- Ag3SO4F (space group P-43m): r²SCAN formation energy from the elements -1.02 eV/atom
- BaCdOSe (space group P63mc, hexagonal), +1.5% biaxial strain parallel to (0001): r²SCAN cell parameter a 4.373 Å, lattice parameter c 12.46 Å, ρ_calc 5.545 g/cc, average nearest-neighbour interatomic distance 2.389 Å, shortest Cd–neighbor distance in the first coordination shell 2.125 Å, largest Cd–ligand distance in the first coordination shell 2.125 Å
- CaCo2SiSn (space group I4mm): MACE-MPA-0 (machine-learned potential) Hill-averaged shear modulus G_H 48.14 GPa, VRH Young's modulus 125.3 GPa, elastic constant C11 159.5 GPa, elastic constant C12 61.67 GPa, elastic constant C13 88.16 GPa, elastic constant C33 156.8 GPa
- K4InIBr4 (space group I4/m, tetragonal): PBEsol (remark: doubtful) hole conductivity effective mass (directional harmonic mean) 0.436 m0
- Y3GaO6 (space group Cmc21, orthorhombic), 4 GPa: HSE06+BSE n(589 nm) with excitonic effects 2.051
- CaSrZnN2 (space group I4mm, tetragonal): PBEsol (remark: without LO-TO splitting) highest-frequency Γ mode without LO–TO splitting 685 cm⁻¹
- PbSnSSe (space group R3m, rhombohedral), 2 GPa: PET-OMAD-S (machine-learned potential) mean atomic volume 25.1 Å³ per atom
- LaRh2Si2N (space group I4/mmm, tetragonal), +1.5% biaxial strain parallel to (100): HSE06 mean atomic volume 15.9 Å³ per atom
- fct CoPt, uniaxial strain ε = +2% along [001]: MEAM (force field) elastic strain energy 2.417 meV/atom, stress along the uniaxial loading direction (positive for tension) 2.897 GPa
- Rb5LiO6 (space group Imm2, orthorhombic): MACE-MPA-0 (machine-learned potential) formation energy from the elements -1.17 eV/atom
- ferroelectric LiNbO3, [0001], [1-100] shear strain component = +1.2%: PBEsol (remark: without LO-TO splitting) highest-frequency Γ mode without LO–TO splitting 876 cm⁻¹; vs experiment: unstrained LiNbO3 (R-3): highest zone-centre phonon 738 cm⁻¹ (powder, Raman scattering)
- KNa2PO3S (space group Cm, monoclinic), (001) biaxial strain, ε_∥ = -1.5%, ε_⊥ = 0: r²SCAN average nearest-neighbour interatomic distance 1.940 Å, shortest O–neighbor distance in the first coordination shell 1.533 Å, largest O–ligand distance in the first coordination shell 1.535 Å